Simulation summary

Task: estimate the PBE+U result for F7KMn2Tl2 (I4/mmm, tetragonal).
Answer: largest single-site spin moment (m_max) 4.650 μB

Q: What does GFN1-xTB (tight binding) give for MoSe4W (P-6m2, hexagonal) (-1.5% axial strain in the [0001] direction)?
A: The minimum optical phonon frequency ω_min at the Γ point (imaginary modes negative) is 23.55 cm⁻¹.

Task: estimate the GGA-PBEsol result for Li3AlH6 (R-3) (+1% uniaxial strain along [0001]).
Answer: minimum optical phonon frequency ω_min at the Γ point (imaginary modes negative) 187.4 cm⁻¹, mean electronic dielectric constant ε∞ 3.975, orientationally averaged refractive index in the long-wavelength limit 1.994 and birefringence Δn (ne − no) -0.038

Task: estimate the PET-MAD-S 1.6 (machine-learned potential) result for FeSi-type RhSn (+0.5% axial strain in the [110] direction).
Answer: volume 17.1 A^3/atom
In the lab, unstrained RhSn (P213) shows a volume of 16.92 Å³/atom (diffraction).